Calculated properties

[HISS] cubic Hf3N4, uniaxial [110] strain of -3%: cell volume per atom = 10.5 Å^3/atom [experiment: unstrained Hf3N4 (I-43d): volume = 10.75 Å³/atom (diffraction)]
[r2SCAN+D3(BJ)-ATM] HfZrInN in #164: cell volume per atom = 17.0 Å^3/atom
[DFT-HSE06] Cu2ZnSnS2Te2 in #42: cell volume per atom = 24.3 Å^3/atom
[DFT-HSE06] KRbCdSnCl6 in #146: cell volume per atom = 30.5 Å^3/atom
[r2SCAN+D3(BJ)] ZrTiSnS6 in P3m1, +1% uniaxial strain along [11-20]: cell volume per atom = 21.8 Å^3/atom
[r2SCAN+rVV10] Zr4IrCu in #65: cell volume per atom = 19.1 Å^3/atom
[PET-MAD-S 1.6 (machine-learned potential)] ZrNbCGe in P-3m1: cell volume per atom = 15.3 Å^3/atom
[r2SCAN+D3(BJ)] NbSO in Pm: cell volume per atom = 16.7 Å^3/atom